First-principles data

Compound; Space group; Case; measured; Method; Result
NbMoPt4Si6; #6; -1% uniaxial strain parallel to [010]; -; MACE-MPA-0 (machine-learned potential); V/N 15 A^3/atom
η-AuSn4; Ccce; on the lattice of CuSn4; -; vdW-DF; density of states N(E) averaged over approximately EF ± 0.2 eV 0.483 states/eV per atom
CaNi5; #191; -; -; DFT (PBEsol); V/N 13 A^3/atom
Rb3Bi; Fm-3m; at 2 GPa; -; HSE06 hybrid DFT; calculated minimum vertical band gap 1.331 eV
HgBa2CoO4; P4/mmm; -0.75% uniaxial strain along [100]; -; DFT (PBEsol); magnetic moment 0.2 Bohr magnetons per atom
ordered Ga0.875Al0.125As; #156; -; -; PET-OMAD-S (machine-learned potential); formation energy from the elements -0.3 eV/atom
ZrPt; Pm-3m; -; volume = 18.13 Å³/atom (diffraction); MACE-MPA-0 (machine-learned potential); V/N 19 A^3/atom
ordered HfGe0.5Si0.5O4; #35; -; -; PET-OMat-S (machine-learned potential); V/N 11 A^3/atom
NbSiC2; #186; -; -; r2SCAN meta-GGA; density of states N(E) averaged over approximately EF ± 0.2 eV 0.390 states/eV per atom
TlVGe2O6; #15; -; -; r2SCAN meta-GGA; magnetic moment 0.2 Bohr magnetons per atom
GaAlAs2; Cm; Cm order; -; DFT (PBE); V/N 24 A^3/atom
hexagonal close-packed iridium; -; -; Ir (fcc, Fm-3m): bulk modulus = 339 GPa (high-pressure powder XRD); PET-OMat-S (machine-learned potential); K0 335 GPa
ordered ZnS0.75Se0.25; #156; +2% (0001) biaxial strain; -; DFT (PBE); (0001) out-of-plane strain -1.154 %
ordered AlP0.2As0.8; #119; -; -; MACE-MPA-0 (machine-learned potential); formation energy from the elements -0.5 eV/atom
sodium tetrathiotantalate; #217; -; -; revTPSS; hole effective mass (harmonic mean over directions) 0.849 m0
Cr3Hf2ZrN6; Amm2; -; -; SevenNet-0 (machine-learned potential); V/N 11 A^3/atom